Q: What does PBEsol give for an α-In2Se3-type Ga2S3 monolayer (relaxed from a polar start, fourfold metal below and sixfold above) (remark: not checked against measurements)?
A: The calculated band gap is 1.8 eV.

Task: estimate the LDA result for wurtzite GaN co-doped with Mg (16.7% of cation sites) and Hf (16.7% of cation sites) ((0001) film at +2% biaxial strain, one quasi-random Ga32Mg8Hf8N48 cell) (remark: the same calculation in HSE06 missed its lab check).
Answer: calculated band gap (counting any defect levels) 1.7 eV

Q: What does r2SCAN give for Lu-substituted GaN in the layered hexagonal phase, kept flat, with Lu at 16.7% cation-site occupancy (clamped to the wurtzite phase's (0001) plane at +3% biaxial strain, one quasi-random Ga40Lu8N48 cell) (remark: the same calculation in HSE06 missed its lab check)?
A: The calculated band gap (counting any defect levels) is 1.7 eV.

Task: estimate the r²SCAN+rVV10 result for Ti-doped t-Hf0.5Zr0.5O2 (P42/nmc, 6.25% Ti on cation sites) (clamped to the polar phase's (111) plane at -1% biaxial strain, in its own lowest orientation, one quasi-random Hf15Zr15Ti2O64 cell) (remark: not checked against measurements; the tetragonal cell is distorted, and is tetragonal only on average).
Answer: calculated band gap (counting any defect levels) 3.9 eV

Q: What does HSE06 on r²SCAN+rVV10 geometries give for layered hexagonal (held flat) Zn0.67Mg0.33O with Ti on 2.08% of the cation sites and compensating vacancies on 2.08% of the cation sites (stress-free, one quasi-random Zn30Mg16TiO48 cell) (remark: this method missed its lab check)?
A: The calculated band gap (counting any defect levels) is 3.1 eV.

Task: estimate the HSE06 on r²SCAN+rVV10 geometries result for wurtzite Ga0.75Sc0.25N doped with 16.7% Y on the cation sites (stress-free, one quasi-random Ga28Sc12Y8N48 cell, uniform polarization reversal through the layered hexagonal structure).
Answer: calculated band gap (at the transition state) 2.4 eV

Task: estimate the r²SCAN+rVV10 result for polar orthorhombic (Pca21) ZrO2 with Y on 6.25% of the cation sites and compensating vacancies on 1.56% of the O sites ((111) film at +1% biaxial strain, one quasi-random Zr30Y2O63 cell) (remark: not checked against measurements).
Answer: calculated band gap (counting any defect levels) 3.8 eV

Q: What does HSE06 on r²SCAN+rVV10 geometries give for Gd-doped m-HfO2 (P21/c), 12.5 cat% Gd, with 3.12% compensating O vacancies (clamped to the polar phase's (111) plane at +2% biaxial strain, in its own lowest orientation, one quasi-random Hf28Gd4O62 cell) (remark: not checked against measurements; 4f levels left out)?
A: The calculated band gap (counting any defect levels) is 5.3 eV.

Task: estimate the HSE06 on r²SCAN+rVV10 geometries result for B1-phase AlN with Ca occupying 33.3% and Ta occupying 16.7% of cation sites (stress-free, one quasi-random Al24Ca16Ta8N48 cell) (remark: this method missed its lab check).
Answer: calculated band gap (counting any defect levels) 2.5 eV

Q: What does HSE06 on r²SCAN+rVV10 geometries give for tetragonal (P42/nmc) ZrO2 with Ge on 6.25% of the cation sites (clamped to the polar phase's (001) plane at +2% biaxial strain, in its own lowest orientation, one quasi-random Zr30Ge2O64 cell) (remark: not checked against measurements; the tetragonal cell is distorted, and is tetragonal only on average)?
A: The calculated band gap (counting any defect levels) is 5.7 eV.

Task: estimate the r²SCAN+rVV10 result for wurtzite AlN co-doped with Mg (8.33% of cation sites) and Si (8.33% of cation sites) ((0001) film at +2% biaxial strain, one quasi-random Al40Mg4Si4N48 cell) (remark: the same calculation in HSE06 missed its lab check).
Answer: calculated band gap (counting any defect levels) 3.8 eV

Task: estimate the r²SCAN+rVV10 result for Tb-doped m-ZrO2 (P21/c), 6.25 cat% Tb, with 1.56% compensating O vacancies (stress-free, one quasi-random Zr30Tb2O63 cell) (remark: not checked against measurements; 4f levels left out).
Answer: calculated band gap (counting any defect levels) 4.1 eV

Task: estimate the r2SCAN result for the tetragonal polymorph of ZrO2 (P42/nmc) with 6.25% of its cation sites taken by In and 6.25% by Ta (stress-free, one quasi-random Zr28In2Ta2O64 cell) (remark: not checked against measurements).
Answer: calculated band gap (counting any defect levels) 4.4 eV

Task: estimate the HSE06 on r²SCAN+rVV10 geometries result for the BN/In2Te3 heterobilayer with polar α-In2Se3-type In2Te3 (√3×√3 on 1×1 cells, rotated by 30°, the polar layer strained to fit, the polar layer's dipole away from BN, which lies on its sixfold side) (remark: not checked against measurements).
Answer: calculated band gap 1.3 eV

Q: What does HSE06 on r²SCAN+rVV10 geometries give for wurtzite ZnO doped with 25% Cd on the cation sites ((0001) film at +3% biaxial strain, one quasi-random Zn36Cd12O48 cell) (remark: this method missed its lab check)?
A: The calculated band gap (counting any defect levels) is 2.0 eV.

Task: estimate the DD-PBE0 on r²SCAN+rVV10 geometries result for the Ruddlesden-Popper phase Sr2TiO4 with 1 Zr substituted for Ti in a cell of 4 formula units (stress-free, space group P4/m) (remark: not checked against measurements).
Answer: calculated band gap 3.9 eV

Task: estimate the HSE06 on r²SCAN+rVV10 geometries result for the perovskite phase of SrTiO3 ((111) film at +0.5% biaxial strain, space group Cc) (remark: not checked against measurements; its symmetry isn't settled).
Answer: calculated band gap 3.5 eV

Task: estimate the HSE06 result for wurtzite AlN doped with 8.33% Sb on the cation sites (stress-free, one quasi-random Al44Sb4N48 cell) (remark: this method missed its lab check).
Answer: calculated band gap (counting any defect levels) 1.9 eV

Q: What does PBEsol give for tetragonal (P42/nmc) ZrO2 with Sc on 6.25% of the cation sites, compensating vacancies on 1.56% of the O sites and uncompensated vacancies on 1.56% of the O sites (stress-free, one quasi-random Zr30Sc2O62 cell) (remark: not checked against measurements)?
A: The calculated band gap (counting any defect levels) is 1.1 eV.

Q: What does r²SCAN+rVV10 give for o-HfO2 (Pca2₁, polar) (clamped to the polar phase's (111) plane at +1% biaxial strain, in its own lowest orientation) (remark: not checked against measurements)?
A: The calculated band gap is 4.9 eV.

Q: What does HSE06 on r²SCAN+rVV10 geometries give for polar orthorhombic (Pca21) Hf0.5Zr0.5O2 with Lu on 6.25% of the cation sites and compensating vacancies on 1.56% of the O sites ((001) film at +2% biaxial strain, one quasi-random Hf15Zr15Lu2O63 cell) (remark: not checked against measurements)?
A: The calculated band gap (counting any defect levels) is 4.9 eV.

Task: estimate the HSE06 on r²SCAN+rVV10 geometries result for α-PbO2-type TiO2 with 1 Sr for Ti and 1 O vacancy in 16 formula units (lowest arrangement found, stress-free, space group P1) (remark: not checked against measurements; the α-PbO2-type cell is partly reconstructed; the α-PbO2-type cell's phonons weren't tested).
Answer: calculated band gap 4.3 eV

Q: What does HSE06 on r²SCAN+rVV10 geometries give for HfO2:(Y,F) in the polar Pca2₁ phase, 12.5% cation-site Y and 6.25% anion-site F (stress-free, one quasi-random Hf28Y4O60F4 cell, uniform polarization reversal through the tetragonal structure)?
A: The calculated band gap (at the transition state) is 6.3 eV.

Task: estimate the HSE06 on r²SCAN+rVV10 geometries result for a bilayer of α-In2Se3-type Ga2Se3 (fourfold side down) in AbBcA CaAbC stacking (sites lettered from the bottom, anions in capitals) (remark: not checked against measurements).
Answer: calculated band gap 0.6 eV

Q: What does HSE06 on r²SCAN+rVV10 geometries give for B1-phase GaN with Yb occupying 33.3% of cation sites (stress-free, one quasi-random Ga32Yb16N48 cell) (remark: this method missed its lab check; 4f levels left out)?
A: The calculated band gap (counting any defect levels) is 2.8 eV.

Task: estimate the HSE06 on r²SCAN+rVV10 geometries result for Gd-substituted GaN in the layered hexagonal phase, kept flat, with Gd at 16.7% cation-site occupancy (clamped to the wurtzite phase's (0001) plane at +2% biaxial strain, one quasi-random Ga40Gd8N48 cell) (remark: this method missed its lab check; 4f levels left out).
Answer: calculated band gap (counting any defect levels) 2.5 eV

Q: What does LDA give for layered hexagonal (held flat) GaN with La on 33.3% of the cation sites (clamped to the wurtzite phase's (0001) plane at +3% biaxial strain, one quasi-random Ga32La16N48 cell) (remark: the same calculation in HSE06 missed its lab check)?
A: The calculated band gap (counting any defect levels) is 1.1 eV.

Task: estimate the DD-PBE0 on r²SCAN+rVV10 geometries result for a (001)-stacked superlattice of perovskite-structured SrTiO3 and BaTiO3 (1 and 3 cation planes in turn, stress-free, space group Cm) (remark: not checked against measurements).
Answer: calculated band gap 3.7 eV

Task: estimate the PBEsol result for Al,Sc-codoped t-ZrO2 (P42/nmc) with 3.12% Al and 3.12% Sc on the cation sublattice and 1.56% of O sites vacant for charge compensation (stress-free, one quasi-random Zr30AlScO63 cell) (remark: not checked against measurements).
Answer: calculated band gap (counting any defect levels) 4.0 eV

Task: estimate the r²SCAN+rVV10 result for Al-doped antipolar orthorhombic Pbca HfO2 with 6.25% Al on the cation sites and 1.56% charge-compensating O vacancies on the O sites (clamped to the polar phase's (001) plane at +1% biaxial strain, in its own lowest orientation, one quasi-random Hf30Al2O63 cell) (remark: not checked against measurements).
Answer: calculated band gap (counting any defect levels) 4.2 eV

Q: What does HSE06 on r²SCAN+rVV10 geometries give for polar orthorhombic (Pca21) Hf0.5Zr0.5O2 with Sc on 6.25% of the cation sites and compensating vacancies on 1.56% of the O sites (clamped to the polar phase's (111) plane at +1% biaxial strain, in its own lowest orientation, one quasi-random Hf15Zr15Sc2O63 cell) (remark: not checked against measurements)?
A: The calculated band gap (counting any defect levels) is 5.0 eV.

Q: What does DD-PBE0 on r²SCAN+rVV10 geometries give for Sr4Ti3O10 (Cmce) (remark: its symmetry isn't settled)?
A: The calculated band gap is 3.5 eV.
Measurements on Sr4Ti3O10 (I4/mmm) find a band gap of 3.39 eV (film, 49.3 nm, in the basal plane, ellipsometry and reflectivity).